Calculated properties

| Formula | Symmetry | Case | Theory | Remark | Result | measured |
|---|---|---|---|---|---|---|
| tetragonal ordered CuIn0.5Al0.5S2 | #121 | ε_[001] = -1.5%, uniaxial | mBEEF | - | strain energy per atom 1.153 meV/atom; stress along the uniaxial loading direction (positive for tension) -0.835 GPa | - |
| cubic Nb4Rh4Sn3Sb | #215 | - | MACE-MPA-0 (machine-learned potential) | - | bulk modulus B0 176 GPa | - |
| Ca3WO6 | P21/c | +2.4% biaxial strain in the (100) plane, other dimensions held | DFT-PBEsol | - | computed lowest direct bandgap 3.356 eV | - |
| orthorhombic ZrPtPdZn | #44 | at the lattice parameters of ZrPtNiZn | PET-OMat-S (machine-learned potential) | - | lowest zone-center optical phonon frequency (negative if imaginary) 96.86 1/cm | - |
| monoclinic CaTeO4 | #13 | - | r2SCAN+D3(BJ)-ATM | - | lowest zone-center optical phonon frequency (negative if imaginary) 91.41 1/cm; average high-frequency dielectric constant 3.522; orientationally averaged refractive index in the long-wavelength limit 1.877 | - |
| 2H-ScCuO2 | P63/mmc | -3% uniaxial strain along [1-100] | r2SCAN+D3(BJ)-ATM | - | εs 12.1 | - |
| K3NbO4 | Imm2 | - | DFT (r2SCAN) | - | computed Eg 3.37 eV | - |
| BeZnSeTe | P3m1 | at 1 GPa | DFT (r2SCAN) | - | lattice thermal conductivity (κxx + κyy + κzz)/3 at 300 K 21.57 W/m·K; basal-plane (⊥ c) lattice thermal conductivity at T = 300 K 23.39 W/m·K; phonon thermal conductivity along the c-axis at 300 K 17.92 W/m·K; average κL at 300 K (isotopically pure) 23.74 W/m·K | - |
| tetragonal V2Ir3Mg | #123 | - | TM | - | volume per atom 14.1 Å3/atom | - |
| trigonal RbPtO6Cl | #149 | ε_[0001] = -0.5%, uniaxial | v2-sregTM | - | computed Eg 1.90 eV | - |
| tetragonal MgPdAu6 | #139 | - | DFT (r2SCAN) | - | E_f -0.27 eV/atom | - |
| Mo2Ru3Ni | P-6m2 | +2.25% shear strain between [11-20] and [1-100] | SevenNet-l3i5 (machine-learned potential) | - | lowest zone-center optical phonon frequency (negative if imaginary) 37.28 1/cm | - |
| BaCaZnIn | F-43m | - | hybrid DFT (HSE06) | - | computed Eg 0.00 eV | - |
| L10 FePt | #123 | - | AM05 | without LO-TO splitting | ω_max(Γ) 241 1/cm | - |
| monoclinic InGa2Al3As4Sb2 | #8 | - | MACE-MPA-0 (machine-learned potential) | - | E_f -0.29 eV/atom | - |
| rhombohedral ordered Sc0.25In0.25Ga0.5N | #166 | +2.4% equibiaxial strain in (0001) | DFT-PBEsol | - | strain energy per atom 17.22 meV/atom; half-trace of the in-plane stress tensor (compression negative) 10.49 GPa | - |
| rhombohedral CaIrGe2 | #166 | - | MACE-MPA-0 (machine-learned potential) | - | lowest zone-center optical phonon frequency (negative if imaginary) 71.95 1/cm | - |
| rhombohedral CsBrCl2 | #166 | - | DFT-PBEsol | - | εs 8.2 | - |
| tetragonal MgCaTe2 | #123 | - | DFT-PBEsol | doubtful: the gap is so narrow that the bands may be crossed or inverted | computed Eg 0.14 eV | - |
| YbPtSb | F-43m | - | LAK | - | electronic DOS in a window of about ±0.4 eV centered on the Fermi energy 0.633 states/eV per atom | - |
| BaCu2Al | R-3m | - | DFT (r2SCAN) | - | a 4.307 Å; c 17.15 Å; crystallographic density Dx 5.269 g cm⁻³; average distance from each atom to its closest neighbor 2.668 Å | - |
| cubic BaRaCaWO6 | #216 | - | DFT-PBEsol | - | bulk modulus B0 123 GPa | - |
| Ta2WSiC4 | P3m1 | - | DFT (r2SCAN) | - | lowest zone-center optical phonon frequency (negative if imaginary) 59.56 1/cm | - |
| NiAs-type NbS | - | ε_[1-100] = +1%, uniaxial | r2SCAN+SOC | - | volume per atom 15.7 Å3/atom | unstrained NbS (P63/mmc): volume 15.42 Å³/atom (diffraction) |